Computed values

At the DFT-r2SCAN level, the (11-20) surface plane of ordered In0.5Ga0.5P (space group P3m1) (thickness t = 4.0 Å) shows a calculated smallest direct gap of 2.267 eV. Experiment gives bulk In0.5Ga0.5P (alloy, F-43m) a band gap of 1.9 eV (295 K).
At the r2SCAN-L level, the (001) surface plane of lutetium orthovanadate (LuVO4) (space group P2/c) (thickness t = 5.1 Å) shows a calculated smallest direct gap of 3.055 eV. Experiment gives bulk LuVO4 (I41/amd) a band gap of 3.76 eV (optical absorption).
According to GW (G0W0 from PBEsol), a 2D form of AsSeCl (space group P21/m) (1 layer thick) has a calculated smallest direct gap of 2.527 eV.
At the PBEsol+D3(BJ)+SOC level, a 2D form of WSTe (space group R3m) (2-layer) (remark: doubtful: the gap is so narrow that the bands may be crossed or inverted) shows a calculated smallest direct gap of 1.371 eV.
At the HISS+SOC level, the (010) surface of SrLaAgSe3 (space group P21/m) (8.5 Å film) shows a calculated smallest direct gap of 2.811 eV.
At the DFT-HSE06 level, the (010) surface plane of Cd4HgS3Se2 (space group R3m) (thickness t = 8.4 Å) shows a calculated smallest direct gap of 2.236 eV.
According to HSEsol, the (010) surface plane of LiMgInO3 (space group Imm2) (thickness t = 10.7 Å) has a calculated smallest direct gap of 3.725 eV.
According to DFT-HSE06, the (100) surface plane of YInV2O8 (space group I-4m2) (thickness t = 7.0 Å) has a calculated smallest direct gap of 4.289 eV.
At the DFT-r2SCAN level, the (100) surface plane of ordered Hg0.4Zn0.6S (space group Imm2) (thickness t = 5.9 Å) shows a calculated smallest direct gap of 2.006 eV.
According to r2SCAN+SOC, the (100) surface plane of TiGeO4 (space group I-4m2) (thickness t = 9.3 Å) has a calculated smallest direct gap of 3.197 eV.
At the HSE06+D3 level, a 2D form of TiS2I2 (space group P-1) (2-layer) shows a calculated smallest direct gap of 1.838 eV.
According to HSE12s+SOC, the (100) surface plane of Sr2HfS4 (space group Pbam) (thickness t = 7.3 Å) has a calculated smallest direct gap of 2.138 eV.